We ran GGA-PBEsol on V2GaC [R-3m] (remark: without LO-TO splitting) and found that its highest zone-center phonon frequency is 732 cm-1.
We ran PET-MAD-S 1.6 (machine-learned potential) on IrPdCuGa [F-43m] (-1% biaxial strain in the (001) plane) (remark: without LO-TO splitting) and found that its highest zone-center phonon frequency is 224 cm-1.
We ran PET-OMat-S (machine-learned potential) on Ca6AgAuIn4 [I4/mmm] (remark: doubtful: it relaxed to a cell whose proportions differ from the given one's by over 8%; without LO-TO splitting) and found that its highest zone-center phonon frequency is 191 cm-1.
We ran MACE-MPA-0 (machine-learned potential) on ordered Ta0.5Nb0.5Cr2 [F-43m] (remark: without LO-TO splitting) and found that its highest zone-center phonon frequency is 292 cm-1.
When In2Ga2AlAs5 [I-4m2] is calculated with r²SCAN (remark: without LO-TO splitting), the highest zone-center phonon frequency is 367 cm-1.
We ran r²SCAN on Sc5FePo6 [P-31m] (remark: not the ground state; without LO-TO splitting) and found that its highest zone-center phonon frequency is 196 cm-1.
We ran GGA-PBEsol on ordered Sn0.5Si0.5O2 [I-4] (at 2.5 GPa) (remark: without LO-TO splitting) and found that its highest zone-center phonon frequency is 938 cm-1.
We ran GGA-PBEsol on AuPbBi [P3m1] (remark: without LO-TO splitting) and found that its highest zone-center phonon frequency is 120 cm-1.
We ran DFT-LDA on TiTeHI [R3m] (remark: without LO-TO splitting) and found that its highest zone-center phonon frequency is 869 cm-1.
When FeB [Cmcm] (+2.4% biaxial strain in the (001) plane) is calculated with r²SCAN (remark: without LO-TO splitting), the highest zone-center phonon frequency is 822 cm-1.
We ran GGA-PBEsol on ScV3N4 [Cmmm] (remark: without LO-TO splitting) and found that its highest zone-center phonon frequency is 679 cm-1.
We ran HSE12 on K3ScCl6 [R-3] (remark: without LO-TO splitting) and found that its highest zone-center phonon frequency is 287 cm-1.
When BaSi2 [P6/mmm] (-3% biaxial strain in the (11-20) plane) is calculated with DFT-LDA (remark: without LO-TO splitting), the highest zone-center phonon frequency is 457 cm-1. Experiment gives BaSi2 (orthorhombic, Pnma) a highest zone-centre phonon of 486 cm⁻¹ (film, Raman microscopy).
When HfSn4S6Se4 [P3m1] (-0.75% biaxial strain in the (0001) plane) is calculated with r2SCAN+D3(BJ) (remark: without LO-TO splitting), the highest zone-center phonon frequency is 358 cm-1.
When BaBe2PAs [I4mm] is calculated with GGA-PBEsol (remark: without LO-TO splitting), the highest zone-center phonon frequency is 536 cm-1.
When GeSc2STe3 [R3m] (+1% biaxial strain in the (0001) plane, other dimensions held) is calculated with r2SCAN+rVV10 (remark: without LO-TO splitting), the highest zone-center phonon frequency is 281 cm-1.